Calculations on MgV2Rh4Pd5 (P4/mmm) with DFT (r2SCAN) yield a shear elastic modulus of 99.5 GPa and a Young's modulus of elasticity of 257 GPa.
With DFT (PBE), we obtain for CuBe3 (P63/mmc) a volume per atom of 8.9 Å³ per atom.
With hybrid DFT (HSE06), we obtain for CsAgPO4 (Cmme, #67) a ΔHf of -1.66 eV atom⁻¹.
With DFT (r2SCAN), we obtain for CaCd2AsP (P3m1) an electronic dielectric permittivity εel (r2SCAN meta-GGA) of 10.57.
Calculations on TbPd4Au3 (I4/mmm) with DFT (r2SCAN) yield a ΔHf of -0.51 eV atom⁻¹.
In the lab, MnNi (Pm-3m) shows a volume of 13.23 Å³/atom (diffraction). Calculations on B2 MnNi with DFT (r2SCAN) yield a volume per atom of 12.5 Å³ per atom.
Calculations on Ba2HgBi2 (Ibam, #72) with r2SCAN+rVV10 yield a volume per atom of 39.4 Å³ per atom.
With DFT (r2SCAN), we obtain for VMnGe (Pmmn, #59) (remark: the magnetic order is undecided) a magnetization M of 0.48 μB per atom.